First-principles data

When Nb2CrCN2 (Immm, No. 71) (-3% biaxial strain in the (010) plane) is calculated with HSE, the V/N is 9.7 Å³ per atom.
When Ti4S5O (C2, No. 5) is calculated with HSE, the V/N is 16.5 Å³ per atom.
When PdFe3B2 (Fmm2, No. 42) is calculated with BEEF-vdW, the V/N is 10.0 Å³ per atom.
Experimentally, Al2ZnSe4 (I-4) has a volume of 23.58 Å³/atom (diffraction). We ran MS1 on Al2ZnSe4 (P-42m, No. 111) and found that its V/N is 24.3 Å³ per atom.
We ran r²SCAN on ScYGe (P4/nmm, No. 129) and found that its V/N is 23.2 Å³ per atom.
In experiments on Co2Nb (Fd-3m), the volume is 12.95 Å³/atom (diffraction). When C15 Co2Nb (Fd-3m, No. 227) is calculated with OFR2, the V/N is 12.2 Å³ per atom.
As measured, unstrained ZnTe (P63mc) has a volume of 27.59 Å³/atom (diffraction). When wurtzite ZnTe (P63mc) (-0.75% uniaxial strain along [11-20]) is calculated with LDA, the V/N is 26.6 Å³ per atom.
As measured, Pt2Ta (Cmcm) at ambient pressure has a volume of 15.90 Å³/atom (diffraction). We ran HSEsol on Pt2Ta (Immm, No. 71) (at 6 GPa) and found that its V/N is 15.1 Å³ per atom.